CuAu-I ordered In0.5Ga0.5As (P-4m2) by HSE06 → calculated VBM–CBM gap 0.68 eV [expt.: In0.5Ga0.5As (alloy): band gap = 0.8 eV (polycrystal, 100 K, direct, n = 5e16 to 2.5e18 cm-3, photoconductivity)]
AgZnPO4 (silver zinc phosphate) (I-4), +0.8% biaxial strain in the (001) plane by HSE06 → calculated VBM–CBM gap 3.80 eV
Ruddlesden-Popper Ba2SnO4 (I4/mmm), +1.5% uniaxial strain along [100] by HSE06 → calculated VBM–CBM gap 4.28 eV
ordered Hf3Te0.5Se1.5 (Amm2) by HSE12s → calculated VBM–CBM gap 0.00 eV
AlBP2 (Pmc21) by M06-2X → calculated VBM–CBM gap 3.26 eV
LaCu (Cmcm) by r²SCAN → calculated VBM–CBM gap 0.00 eV
half-Heusler CoZrSb by r²SCAN → calculated VBM–CBM gap 1.22 eV
TaAsO5 (P4/nmm) by HSE06 → calculated VBM–CBM gap 5.58 eV
SnSr2Se3 (P-3m1) by vdW-DF-cx → calculated VBM–CBM gap 1.43 eV
LaSF (lanthanum fluoride sulfide) (P63/mmc) by HISS+SOC → calculated VBM–CBM gap 3.34 eV [expt.: LaSF (P4/nmm): band gap = 2.8 eV (optical absorption edge)]
CuRuW2 (Cmmm) by HSE06 → calculated VBM–CBM gap 0.00 eV
ordered Ga0.25Al0.75N (P3m1) by DSH → calculated VBM–CBM gap 5.38 eV [expt.: Ga0.25Al0.75N (alloy, P63mc): band gap = 5.2 eV (film, doped, 295 K, photoluminescence)]
SnAuNi (I4/mmm), +1.5% uniaxial strain along [100], other dimensions held by SCAN+rVV10 → calculated VBM–CBM gap 0.00 eV
Zr2S2SeTe (Cm) by HSE06+D3(BJ) → calculated VBM–CBM gap 0.77 eV
Al2PtNi2Ca (Cmmm) by HSE06 → calculated VBM–CBM gap 0.00 eV
H6O2ICl (R3m), -1% biaxial strain in the (0001) plane by r2SCAN+rVV10 → calculated VBM–CBM gap 5.12 eV
Ba2Zn4AlGaGe2 (Amm2) by r²SCAN → calculated VBM–CBM gap 0.00 eV
AgGaSe2O8 (C2/m), -3% biaxial strain in the (001) plane by HSE06 → calculated VBM–CBM gap 3.50 eV
Cd2MgBeTe4 (P-42m) by DD-r2SCANH → calculated VBM–CBM gap 2.73 eV
Pd8VTi (P4/m) by HSEsol → calculated VBM–CBM gap 0.00 eV
CrS (chromium monosulfide) (P63/mmc) by r2SCAN+SOC (remark: not the ground state) → calculated VBM–CBM gap 0.00 eV
ordered GaP0.25As0.5Sb0.25 (R3m) by HSE06 → calculated VBM–CBM gap 0.45 eV
Nb2SrBa3O9 (P-3m1) by LDA → calculated VBM–CBM gap 2.93 eV
CuCdGaTe3 (Cm) by r²SCAN → calculated VBM–CBM gap 0.33 eV